Within DFT (r2SCAN), Ti4AuAg (No. 123) is found to have an average volume per atom of 17.0 Å³ per atom.
Within SCAN+rVV10, orthorhombic tridymite (SiO2) (No. 20) is found to have an average volume per atom of 14.4 Å³ per atom. Experiment gives SiO2 (C2221) a volume of 15.08 Å³/atom (diffraction).
In5NAs3Sb (No. 160) was studied in BEEF-vdW, where its formation energy per atom equals 0.03 eV/atom.
COTe (No. 160) was studied in optPBE-vdW, where its calculated band gap equals 2.74 eV.
NiGaSb (R-3m) was studied in SCAN+rVV10, where its average volume per atom equals 17.5 Å³ per atom.
PtZnSi4N4 (P42/mcm) was studied in hybrid DFT (HSE06), where its formation energy per atom equals 0.72 eV/atom.
PbCdSnS3 (No. 156) was studied in DFT (r2SCAN), where its formation energy per atom equals -0.60 eV/atom.
GeSi6C (P3m1) was studied in GFN1-xTB (tight binding), where its lowest zone-center optical phonon frequency (negative if imaginary) equals 42.76 1/cm.
NiCr (Pmma) was studied in DFT (r2SCAN), where its average volume per atom equals 10.8 Å³ per atom.
RbSrMg4 (No. 216) (on the lattice of BaSrMg4) was studied in WC (remark: doubtful), where its N(E) within ~0.2 eV of EF equals 0.807 states/eV per atom.
TiNbAl (No. 194) was studied in MACE-MPA-0 (machine-learned potential), where its elastic constant C44 equals 60.96 GPa, its Poisson's ratio (Voigt–Reuss–Hill average) equals 0.304, its polycrystalline longitudinal elastic wave velocity vl equals 6.887 km s⁻¹, its transverse wave speed cT in a polycrystalline solid equals 3.656 km s⁻¹ and its elastic-constant Debye temperature TD equals 474.9 K.
V2CuC (No. 166) was studied in HISS, where its calculated band gap equals 0.00 eV.
Within r²SCAN+rVV10, Sn2PtSe6 (No. 162) (-0.75% biaxial strain in the (0001) plane) is found to have an a-axis length of 6.490 Å, a c-axis length of 6.168 Å, a calculated density of 6.689 g/cm3, a nearest-neighbor distance averaged over all atoms of 2.554 Å, a shortest Pt nearest-neighbour distance of 2.514 Å and a longest center-to-vertex distance in the Pt coordination polyhedron of 2.514 Å.
Pd6CuAu2Zn3 (No. 65) (at 20 GPa) was studied in DFT (r2SCAN), where its calculated band gap equals 0.00 eV.
Within DD-RSH-CAM, GaN is found to have a calculated band gap of 3.74 eV. Experimentally, GaN (P63mc) has a band gap of 3.4 eV (wurtzite, at Γ).
Sn5Si3 (Cm) was studied in HSEsol, where its calculated band gap equals 0.49 eV.
Within SevenNet-0 (machine-learned potential), Zn2ScGa3O8 (No. 166) is found to have an average volume per atom of 11.2 Å³ per atom.
MoMn4 (No. 87) was studied in DFT-PBEsol, where its N(E) within ~0.2 eV of EF equals 1.355 states/eV per atom, its spin polarization ratio near the Fermi energy equals 43.16 %, its modulus of rigidity (Hill average) equals 88.31 GPa, its aggregate Young's modulus Y (VRH) equals 238.1 GPa, its elastic constant C11 equals 375.0 GPa and its elastic constant C12 equals 180.2 GPa.
Within optB86b-vdW, WN (No. 186) is found to have a N(E) within ~0.2 eV of EF of 0.701 states/eV per atom, an average Fermi velocity of 3.880 10⁵ m/s and a total-energy difference E − E_Cm of 297.8 meV/atom.
Within DFT-PBEsol, In2GaAlP4 (No. 156) is found to have an average volume per atom of 22.8 Å³ per atom.
Within DFT-PBEsol, CsSiTe3 (No. 2) (remark: without LO-TO splitting) is found to have a highest-frequency Γ mode without LO–TO splitting of 383 1/cm.
TiTaNbAl (No. 216) (on the lattice of TiTaMoAl) was studied in HSE03, where its N(E) within ~0.2 eV of EF equals 0.672 states/eV per atom and its average Fermi velocity equals 4.196 10⁵ m/s.
Within DFT (r2SCAN), Cu2HfSe3 (No. 12) (remark: without LO-TO splitting) is found to have a highest-frequency Γ mode without LO–TO splitting of 245 1/cm.
RbNa2Sc3Te6 (No. 8) was studied in DFT-PBEsol, where its transverse wave speed cT in a polycrystalline solid equals 1.884 km s⁻¹ and its elastic-constant Debye temperature TD equals 200.8 K.